- Ni<sub>3</sub>GeSi<sub>2</sub> (Pmm2, No. 25): RPBE density of states within about 0.4 eV of the Fermi level 0.303 states/eV per atom
- AlRuLa<sub>2</sub>O<sub>6</sub> (I4/m, No. 87): PET-OMat-S (machine-learned potential) volume 11.9 Å³/atom
- TiSnPb<sub>2</sub>S<sub>6</sub> (Fm-3m, No. 225): LDA (remark: doubtful: it includes the strain energy of another functional's geometry) energy relative to the Pmm2 structure 186.7 meV/atom
- K2NiF4-type Ca2GeO4 (I4/mmm): r2SCAN volume 11.6 Å³/atom; vs expt.: Ca2GeO4 (Pnma): volume = 14.46 Å³/atom (295 K, diffraction)
- WMoTe4 (P-6m2): r2SCAN+rVV10 calculated smallest direct gap 0.977 eV
- HfZrVN3 (Imm2): MACE-MPA-0 (machine-learned potential) volume 11.2 Å³/atom
- cubic perovskite PTO: TPSS (remark: doubtful) mean electron mass 0.69 m_e
- ZrVCSi (R3m): r2SCAN+D3(BJ) (remark: doubtful: it includes the strain energy of another functional's geometry) energy of formation -0.54 eV/atom
- ordered W<sub>0.5</sub>Mo<sub>0.5</sub>S<sub>2</sub>, ultrathin sheet, +2% in-plane uniaxial strain perpendicular to the shortest lattice vector: vdW-DF ionization energy 5.82 eV
- Sc<sub>2</sub>BN<sub>3</sub> (Immm, No. 71): PBE (remark: doubtful: the gap is so narrow that the bands may be inverted) mean electron mass 0.37 m_e
- GaIn<sub>3</sub>Se<sub>3</sub>S (P3m1, No. 156): revPBE+D3(BJ) mean electron mass 0.10 m_e
- Zn<sub>2</sub>Mg<sub>5</sub>Se<sub>7</sub> (Immm, No. 71): vdW-DF-cx (remark: doubtful) hole mass (harmonic mean over directions) 0.544 m_e
- inverse Heusler RuMn<sub>2</sub>Si (F-43m, No. 216): PBE (remark: doubtful) volume 12.1 Å³/atom
- Sn<sub>2</sub>NaAs<sub>2</sub> (R-3m, No. 166): PBEsol energy of formation -0.25 eV/atom
- CoMnNa<sub>2</sub>As<sub>2</sub> (P-4m2, No. 115): PBE (remark: doubtful) density of states within about 0.2 eV of the Fermi level 0.571 states/eV per atom, spin polarisation near the Fermi level 35.78 %, largest spin moment on one atom 2.929 μB
- Al2S3 (R-3c): HSE06@PBE calculated smallest direct gap 3.658 eV; vs expt.: Al2S3 (P61): band gap = 4.1 eV